First-principles data

RbAgC2 (No. 131) by PET-MAD-S 1.6 (machine-learned potential) (remark: without LO-TO splitting) -> top optical phonon 2025 cm-1; vs lab value: RbAgC2 (P4/mmm): highest zone-centre phonon 1961 cm⁻¹ (powder, Raman)
Ru2Mn (No. 164) by LDA (remark: not the ground state; doubtful; without LO-TO splitting) -> top optical phonon 239 cm-1
Y4Sc3 (No. 139) by PET-OMat-S (machine-learned potential) (remark: without LO-TO splitting) -> top optical phonon 179 cm-1
CuFe3PtNi (No. 6) by MACE-MPA-0 (machine-learned potential) (remark: without LO-TO splitting) -> top optical phonon 242 cm-1
TaW6 (No. 12) by GFN1-xTB (tight binding) (remark: without LO-TO splitting) -> top optical phonon 238 cm-1
half-Heusler MgCuSb (F-43m) by PBEsol (remark: without LO-TO splitting) -> top optical phonon 217 cm-1
NiAgAs (No. 216) by PBEsol (remark: without LO-TO splitting) -> top optical phonon 231 cm-1
MgSc2Fe (No. 123), ε_biax = +2% in the (001) plane by PBEsol (remark: without LO-TO splitting) -> top optical phonon 287 cm-1